First-principles data

HSE06+D3 predicts that SbNS2Cl6 [Immm, No. 71] (P = 2 GPa) has a volume of 23.9 Å³/atom. Measurements on SbNS2Cl6 (Immm) at ambient pressure find a volume of 26.22 Å³/atom (diffraction). OFR2 predicts that TiWRu3Al3 [Pmm2] has a volume of 14.3 Å³/atom. MACE-MPA-0 (machine-learned potential) predicts that InAlTe2 [Cm, No. 8] has a lowest optical phonon at the zone centre (negative if imaginary) of 20.28 cm⁻¹. PBEsol+DMFT predicts that KNiGaF6 [P312] has a largest lasting moment of a d shell in the paramagnet of 1.932 μB and a largest instantaneous moment of a d shell of 1.949 μB. DFT (PBEsol) gives Ca2TiSe4 [Cmmm, No. 65] (remark: doubtful: the gap is so narrow that the bands may be inverted) an electron effective mass of 0.34 m_e. PET-OMat-S (machine-learned potential) gives CoCu [P-3m1, No. 164] a volume of 11.4 Å³/atom. DD-RSH-CAM gives HfZrMo2O10 [P-1, No. 2] a calculated smallest direct gap of 5.248 eV. DFT (PBEsol) predicts that BiSb3Te6 [C2/m, No. 12] (47% unlike-species pairs, C2/m ordering) has a formation energy of -0.02 eV/atom. DFT (PBEsol) gives Sr2BiSbO4BrCl [Pm, No. 6] (P = 2 GPa) a volume of 20.7 Å³/atom. DFT (r2SCAN) predicts that V8Re [I4/mmm, No. 139] (remark: without LO-TO splitting) has a highest zone-center phonon of 300 cm-1. DFT (PBEsol) predicts that ZnBH5 [C2/c] has an electron effective mass of 0.48 m_e. SevenNet-0 (machine-learned potential) predicts that Hf2CrPt [P4/mmm] (remark: doubtful: it relaxed to a cell whose proportions differ from the given one's by over 8%) has a volume of 17.5 Å³/atom.